| Compound | Symmetry | System | Method | Remark | Result | experimental value |
|---|---|---|---|---|---|---|
| AlGaIn2As4 | Cm | (010) facet, 10.5 Å thick layer | HSE06@PBE | - | electron affinity 3.95 eV | - |
| ordered Si0.5Ge0.5 | R-3m | (11-20) facet, slab thickness 3.9 Å, H-passivated | GGA-PBEsol | - | surface energy relative to the bulk and H2 molecules 0.248 J/m² | - |
| AlFe | Pm-3m | - | BLYP | - | density of states within about 0.2 eV of the Fermi level 1.121 states/eV per atom; mean Fermi velocity 3.098 10⁵ m/s; spin polarisation near the Fermi level -72.79 %; largest spin moment on one atom 0.719 μB | ordered moment 0 μB (for Fe) |
| GaB3As3Sb | Pmm2 | Ge substituting for B (site 2 of 3), 1 in 12 | GGA-PBEsol | - | lattice constant a 3.682 Å; lattice constant b 3.611 Å; lattice constant c 10.41 Å; mean distance from the doped site to its 4 nearest neighbours 2.535 Å; change in volume per atom 3.235 % | - |
| ordered Al0.5Ga0.5Sb | P-4m2 | - | GGA-PBE | - | elastic Debye temperature 264.2 K | - |
| 6R-CaSi2 | - | Al_{Si} (site 1 of 2), 1 out of 16 | GGA-PBEsol | - | lattice constant a 3.883 Å; lattice constant c 29.80 Å; mean distance from the doped site to its 3 nearest neighbours 2.400 Å; change in volume per atom 1.379 % | - |
| Ag3Ti | Pm-3m | - | PET-OMat-S (machine-learned potential) | - | energy of formation 0.21 eV/atom | - |
| SnHfS2Se2 | P2/m | - | PBE+D3(BJ) | doubtful | shear modulus (Hill average) 17.95 GPa; Young's modulus (Hill average) 46.00 GPa; Poisson's ratio (Hill average) 0.281 | - |
| ZnAg3 | - | (111)-oriented film, approximately 9 Å thick, with Pt on the outermost Ag sites | GGA-PBE | doubtful | density of states within about 0.2 eV of the Fermi level 0.346 states/eV per atom | - |
| Ti2La2SiO9 | C2/m | V_{O}[0] (site 1 of 7), 28-atom host supercell, chemical potentials taken from the elemental phases | SevenNet-l3i5+D3(BJ) (machine-learned potential) | - | defect formation energy 5.76 eV | - |
| Cs2PtIBr3 | Amm2 | Se substituting for I, 1 in 4 | GGA-PBEsol | - | calculated widest gap near the Fermi level 0.992 eV; calculated gap between filled and empty levels 0.090 eV | - |
| Cs6O2ICl | P-6m2 | - | rSCAN | - | mean electron mass 0.38 m_e | - |